First-principles data

We ran DFT (LDA) on rock-salt germanium monoselenide in Fm-3m and found that its V/N is 21.0 Å³/atom. In the lab, GeSe (Pnma) shows a volume of 22.91 Å³/atom (diffraction).